How well do first-principles methods describe C16H8Cl2N2O2S2 (P-1)?

Volume. Experiment gives 11.49 Å³/atom (93 K, diffraction). Calculations give 11.2 Å³/atom with r²SCAN+rVV10.